| Crystal | Space group | Case | Theory | Remark | Result | experiment |
|---|---|---|---|---|---|---|
| VNbO4 | Cmmm | +1.2% [100] uniaxial strain | DFT-PBEsol | - | density of states within about 0.2 eV of the Fermi energy 0.537 states/eV per atom; spin polarization ratio near the Fermi energy 81.25 %; maximum site-projected spin moment 1.463 μB; E_strain 2.027 meV atom⁻¹; axial stress under uniaxial loading (tensile positive) 5.440 GPa | - |
| Ga3AlP4 | Amm2 | - | PBE+D3 | doubtful: the cell isn't fully relaxed | V/N 20.6 A^3/atom | - |
| K4Ni7Ge2 | R-3m | - | DFT-PBE | - | E_form 0.25 eV/atom | - |
| AgCl | Pm-3m | - | PW91 | - | calculated band gap 0.56 eV | AgCl (Fm-3m): band gap = 3.29 eV (indirect) |
| PbSiCSn | R3m | on the lattice of GeSiCSn | rev-vdW-DF2 | - | density of states within about 0.2 eV of the Fermi energy 0.342 states/eV per atom; mean Fermi velocity ⟨vF⟩ 9.069 10⁵ m/s | - |
| Sr3HfTiO7 | I4mm | biaxial ε∥ = +1.2%, (001) plane | DFT (r2SCAN) | - | (001) out-of-plane strain -0.701 % | - |
| Zr2TaCo3 | Cm | - | EAM (force field) | doubtful: it relaxed to a cell whose proportions differ from the given one's by over 8% | lowest zone-center optical phonon frequency (negative if imaginary) 45.48 cm⁻¹ | - |
| La2In2N3F3 | Pm | - | DFT (r2SCAN) | - | average distance from the In site to the atoms in its nearest-neighbour shell 2.533 Å | - |
| Li2CaMn3O8 | R-3m | - | SevenNet-l3i5 (machine-learned potential) | - | compression modulus 80 GPa | - |
| rutile tin dioxide | - | -1.5% [100] uniaxial strain | rigid-ion Morse (force field) | - | lowest zone-center optical phonon frequency (negative if imaginary) 169.1 cm⁻¹ | - |
| NaCl-type rubidium iodide | - | - | RPBE | - | V/N 57.9 A^3/atom | volume = 49.47 Å³/atom (diffraction) |
| cotunnite-type strontium hydride | - | biaxial ε∥ = -3.6%, (001) plane | HSE06@PBE | - | calculated band gap 4.13 eV | - |
| Zr3TiO8 | Amm2 | under an applied pressure of 4 GPa | DFT (LDA) | - | calculated band gap 2.67 eV | - |
| InGaNSb | P3m1 | biaxial ε∥ = -3%, (0001) plane | LAK | doubtful | mean Fermi velocity ⟨vF⟩ 5.252 10⁵ m/s | - |
| FeCoSn2 | P6/mmm | - | DFT (r2SCAN) | - | density of states within about 0.4 eV of the Fermi energy 0.580 states/eV per atom; spin polarization ratio near the Fermi energy -3.05 %; maximum site-projected spin moment 2.394 μB | - |
| GeSiO4 | P21/c | +1.5% uniaxial strain along [001] | TASK | - | calculated band gap 4.73 eV | - |
| Fe2CoPtNi4 | Pmmm | - | PET-OMat-S (machine-learned potential) | - | Voigt–Reuss–Hill shear modulus 95.43 GPa; E_Hill 243.4 GPa; Hill-averaged Poisson ratio 0.275; isotropic aggregate VP 5.378 km/s; vt (polycrystal) 2.995 km/s; Debye temperature derived from elastic moduli 437.2 K | - |
| Zr3Mo3Bi2 | R32 | - | DFT-PBE | - | E_form 0.06 eV/atom | - |
| CsPbI3 | P4/mbm | on the lattice of CsSnI3 | HSE06+D3(BJ) | - | calculated band gap 2.06 eV | - |
| HfZrS4 | - | two-dimensional crystal, +3% in-plane biaxial strain | DFT-PBE | - | E_vac − E_CBM 5.30 eV | - |
| TaVRe2 | P2/m | in the unit cell of TaNbRe2 | DFT-PBE | - | average nearest-neighbor distance 2.730 Å; V-site bond length averaged over the 8 nearest neighbours 2.755 Å | - |
| rock-salt YSe | Fm-3m | - | DFT-PBEsol | - | density of states within about 0.2 eV of the Fermi energy 0.506 states/eV per atom; mean Fermi velocity ⟨vF⟩ 8.378 10⁵ m/s | - |
| HfZrCl6 | P312 | - | PBE+D3(BJ) | - | E_form -1.79 eV/atom | - |
| Li3ScGa2S6 | - | sheet, on the lattice of Li3AlGa2S6 | DFT-PBE | - | E_vac − E_CBM 4.33 eV | - |
| cubic barium titanate | Pm-3m | biaxial ε∥ = -1.5%, (110) plane | DFT (r2SCAN) | - | calculated Eg (direct) 2.312 eV | unstrained BaTiO3 (Pm-3m): band gap = 3.41 eV (thermal gap from high-temperature equilibrium conductivity (above 600 C), conductivity minimum vs PO2) |
| Au2Ni3Sn2 | C2/m | - | DFT-PBE | - | cell length a 12.04 Å; unit-cell parameter b 4.051 Å; lattice parameter c 5.282 Å; density 10.96 g/cm^3; average nearest-neighbor distance 2.595 Å; conventional unit cell angle β 108.2 deg | - |
| InAl3N4 | Cm | -0.5% [001] uniaxial strain | DFT-PBEsol | - | V/N 11.6 A^3/atom | - |
| AlB7P8 | P-6m2 | at 4 GPa | PBE+D3(BJ) | - | volumetric change -9.013 % | - |
| Ba3SnTa2O9 | P63/mmc | - | MACE-MPA-0 (machine-learned potential) | without LO-TO splitting | top zone-centre optical mode 793 cm⁻¹ | - |
| GeSi5N8 | Pm | biaxial ε∥ = +1.6%, (010) plane | DFT (LDA) | - | cell length a 7.762 Å; unit-cell parameter b 2.906 Å; lattice parameter c 7.785 Å; density 3.542 g/cm^3; average nearest-neighbor distance 1.748 Å; minimum first-shell coordination distance d_min of Ge 1.801 Å | - |
| Cs2InAlH6 | Fm-3m | - | DFT-PBEsol | - | density 4.280 g/cm^3; average nearest-neighbor distance 2.121 Å; cell length a 8.626 Å; In-site bond length averaged over the 6 nearest neighbours 2.520 Å | - |
| LiSAF | P312 | in the unit cell of LiCaAlF6 | DFT-PBEsol | - | average nearest-neighbor distance 1.876 Å; Sr-site bond length averaged over the 6 nearest neighbours 2.346 Å | - |